Simulation summary

Crystal	Space group	Method	Remark	Result	experiment
PbVO₃Cl	Pnma	revPBE	it relaxed far from the starting structure	lattice constant a 12.235 Å; lattice constant b 5.350 Å; lattice constant c 8.358 Å	a = 10.03, b = 5.273, c = 7.173 Å (295 K, powder X-ray diffraction, on the paper's own axes)
BaV₂O₅(SeO₃)	Pnma	GGA-PBE	-	lattice constant a 14.268 Å; lattice constant b 5.419 Å; lattice constant c 9.276 Å	a = 13.929, b = 5.379, c = 8.985 Å (296 K, diffraction, on the paper's own axes)
manganese bromide	P3̄m1	r²SCAN0	-	lattice constant a 3.885 Å; lattice constant c 6.529 Å	a = 3.869 Å (CdI2 type)
sodium hydride	Fm3̄m	rVV10	-	lattice constant a 4.782 Å	a = 4.89 Å (rock salt)
olivine-type Mg₂GeSe₄	-	vdW-DF2	-	lattice constant a 13.894 Å; lattice constant b 8.073 Å; lattice constant c 6.537 Å	-
Cs₂CdGe₃S₈	P2₁2₁2₁	PBE0	-	lattice constant a 7.530 Å; lattice constant b 13.564 Å; lattice constant c 17.207 Å	a = 7.419, b = 12.51, c = 17.084 Å (293 K, diffraction, on the paper's own axes)
orthorhombic palladium monogermanide	-	r²SCAN+D4	-	lattice constant a 5.748 Å; lattice constant b 3.558 Å; lattice constant c 6.252 Å	a = 5.8, b = 3.5 Å (powder, X-ray diffraction, on the paper's own axes)
demicheleite-(Br) (bismuth sulfide bromide)	-	revPBE+D3	-	lattice constant a 8.088 Å; lattice constant b 4.048 Å; lattice constant c 9.548 Å	a = 8.02, b = 4.01, c = 9.7 Å (diffraction, on the paper's own axes)
Pb2VO2(SeO3)2Cl	P21	HSE	-	lattice constant a 8.515 Å; lattice constant b 5.314 Å; lattice constant c 10.990 Å; cell angle β 112.87 degrees	a = 8.333, b = 5.317, c = 10.71 Å (single crystal, 293 K, single-crystal X-ray diffraction, on the paper's own axes)
SrMgSnSe₄	Fdd2	vdW-DF-cx	-	lattice constant a 21.626 Å; lattice constant b 21.849 Å; lattice constant c 13.405 Å	a = 21.76, b = 21.858, c = 13.406 Å (293 K, diffraction, on the paper's own axes)
MnPt	P4/mmm	r²SCAN	-	lattice constant a 2.836 Å; lattice constant c 3.657 Å	a = 2.726, c = 3.712 Å (diffraction)
δ-titanium dihydride	Fm3̄m	optB86b-vdW	-	lattice constant a 4.402 Å	a = 4.453 Å (powder, 295 K, X-ray diffraction)
cubic thallium(I) iodide	-	AM05	-	lattice constant a 4.198 Å	a = 4.2 Å (CsCl type, 298 K)
Mg2Pb	Fm-3m	HSE	-	lattice constant a 6.836 Å	a = 6.799 Å (antifluorite)
Li2MoO3(TeO3)	P21/c	MS2	-	lattice constant a 5.351 Å; lattice constant b 13.024 Å; lattice constant c 8.425 Å; cell angle β 124.70 degrees	-
Cu₁₂Sb₄S₁₃	I4̄3m	BEEF-vdW	-	lattice constant a 10.507 Å	a = 10.327 Å (tetrahedrite, 298 K, X-ray diffraction)